NaCl-type BiLu (0 0 1), 15.3 Å thick by DFT-LDA => density of states within about 0.2 eV of the Fermi level 0.144 states/eV per atom
TiZrO<sub>4</sub> [P2<sub>1</sub>/m] by HSEsol => theoretical band gap 5.04 eV [experiment: TiZrO4 (alloy, Pbcn): band gap = 3.65 eV (diffuse reflectance at room temperature)]
ReMo<sub>3</sub> [P4/mmm], Ta substitutional on Mo (Ta<sub>Mo</sub>) (next to 8 Mo), 16.7% Ta-doped by SCAN => density of states within about 0.4 eV of the Fermi level 0.628 states/eV per atom
WNi (1 1 0) [P4/mmm], 11.2 Å thick by SevenNet-0 (machine-learned potential) => surface energy 2.87 J/m2
W4SnMo3S16 [P-6m2] by DFT (PBE) => density of states within about 0.4 eV of the Fermi level 0.235 states/eV per atom
Pb2SSe [R-3m] by DFT (PBE) => volume 28.5 Å³/atom
In2GaSb3 [P3m1] by r2SCAN meta-GGA => lattice constant a 4.539 Å, lattice constant c 11.14 Å
TiSi (0 1 0) [Cmmm], 10.3 Å thick by revPBE => work function 3.25 eV
WMoS4 [C2/m] by TPSS (remark: doubtful: it includes the strain energy of another functional's geometry) => formation energy -0.82 eV/atom
GaAl2Sb3, (11-20) film, about 9 Å thick ({110} on the underlying cubic axes), with As for the outermost Sb by DFT (PBE) => theoretical band gap 0.82 eV
Ga6Te5Se, sheet by DFT (PBEsol) => mean distance to the nearest neighbour 2.535 Å, height between the outermost atoms 5.061 Å, lattice constant a 6.930 Å, mean distance from Se to its 3 nearest neighbours 2.492 Å, mean distance from Te to its 3 nearest neighbours 2.661 Å
TiZrN<sub>2</sub> (1 1 0) [P4/mmm], 4.4 Å thick by DFT (PBEsol) => work function 1.97 eV
CaF2-type CoSi<sub>2</sub> by DFT (PBEsol) => volume 12.6 Å³/atom [experiment: volume = 12.87 Å³/atom (diffraction)]
HInO<sub>2</sub> (1 1 0) [Pmn2<sub>1</sub>], 13.6 Å thick by DFT-LDA => theoretical band gap 1.28 eV [experiment: HInO2 (Pmn21): optical gap = 3.7 eV (at an unstated temperature, by diffuse reflectance, on a powder)]
Sc4Ir7Si6 [Im-3m], Mg substituting for Sc, 1 in 8 by DFT (PBEsol) => density of states within about 0.4 eV of the Fermi level 0.430 states/eV per atom
Zr<sub>3</sub>SrBa<sub>2</sub>O<sub>9</sub> [P-3m1] by DFT (PBE) => electron effective mass 0.50 m_e
Al<sub>2</sub>O<sub>3</sub>, (0001) film, around 9 Å in thickness by PBE0@PBE => electron affinity 1.09 eV
Ru<sub>2</sub>NbTi (1 1 0) [P4/mmm], 8.6 Å thick by DFT (PBE) => work function 4.54 eV
hcp Ru (10-10), 14.0 Å thick by r2SCAN meta-GGA => density of states within about 0.2 eV of the Fermi level 1.180 states/eV per atom
SnGe<sub>6</sub>Si [P3m1] by optB86b-vdW => density of states within about 0.4 eV of the Fermi level 0.078 states/eV per atom
NbHfSe<sub>4</sub> [P2/m], sheet, 1L by PBE+D3(BJ) => mean distance to the nearest neighbour 2.624 Å, height between the outermost atoms 3.289 Å, lattice constant a 3.568 Å, lattice constant b 6.210 Å
CdMgO<sub>2</sub> [P4/mmm] by rVV10 => theoretical band gap 0.27 eV
RuRe (10-10) [R-3m], 4.7 Å thick by DFT (PBEsol) => work function 4.87 eV
ZrSrBaGeO<sub>6</sub> [F-43m], neutral Sr antisite on the Ba site (Sr<sub>Ba</sub>), 40-atom supercell by r2SCAN meta-GGA => mean outward shift of the defect site's first shell of neighbours -0.031 Å, largest shift of a host atom 0.031 Å